## NiAs-type MoN (P63/mmc), at 7.5 GPa
PET-OMat-S (machine-learned potential) results
remark: without LO-TO splitting
ω_max(Γ): 581 cm⁻¹

## beryllium telluride (F-43m)
GW (G0W0@PBE) results
calculated E_gap: 2.86 eV
experiment: band gap = 2.8 eV (zinc blende, 300 K, indirect, optical reflection)

## Ge2ZrTiO6 (I4mm)
DFT (LDA) results
mass per unit volume: 4.991 g/cm³
mean nearest-neighbour distance: 1.941 angstrom
unit-cell edge length a: 5.382 angstrom
unit cell dimension c: 8.739 angstrom
average distance from the Ge site to its 8 nearest neighbors: 2.517 angstrom

## AsCl6CuK2 (Fm-3m)
DFT (PBEsol) results
calculated E_gap: 0.40 eV

## AsIn2P (P3m1), -0.5% strain applied along the [0001] axis
PET-OMat-S (machine-learned potential) results
cell volume per atom: 28.0 Å^3/atom

## Au3In2 (P-3m1), +1% biaxial strain in the (0001) plane
DFT (PBE) results
cell volume per atom: 22.3 Å^3/atom

## Au2I3 (R-3c)
PET-MAD-S 1.6 (machine-learned potential) results
cell volume per atom: 31.4 Å^3/atom

## rock-salt sodium fluoride (Fm-3m), +1% strain applied along the [110] axis
GW (G0W0@PBE) results
calculated direct band gap: 10.32 eV
experiment: unstrained NaF (Fm-3m): band gap = 12.0 eV (298 K, approximate value)

## Pb3Ti2SnO9 (P4mm), -1.5% biaxial strain in the (001) plane
DFT (PBEsol) results
unit-cell edge length a: 3.883 angstrom
unit cell dimension c: 13.08 angstrom
mass per unit volume: 8.252 g/cm³
mean nearest-neighbour distance: 2.031 angstrom
shortest Sn–X distance (X in the first shell): 1.968 angstrom
longest Sn bond length in the first coordination shell: 2.033 angstrom

## 211 MAX phase AlCNb2, (11-20) biaxial strain, ε = -2%
DFT (PBEsol) results
relative change in the (11-20) interplanar spacing: 1.480 %

## CdGeNa2O4 (I-4m2), at p = 3 GPa
DFT (PBEsol) results
cell volume per atom: 11.2 Å^3/atom

## copper metasilicate (Pmn21)
PBE+D3(BJ) results
calculated E_gap: 0.00 eV
experiment: CuSiO3 (dehydrated dioptase, R-3): band gap = 3.52 eV (powder, 300 K, UV-VIS reflectance)

## GeS, sheet, -2.4% biaxial strain in its plane
DFT (PBE) results
CBM depth below vacuum: 3.43 eV

## Br2PPb2Rb (P-6m2)
RPBE results
elastic Debye temperature θD: 150.9 K

## Cu3Al5 (Pmm2)
DFT (PBE) results
cell volume per atom: 14.4 Å^3/atom

## AlCe2O6Ti (P4/mmm)
DFT (PBEsol) results
net spin moment: 0.30 μB/atom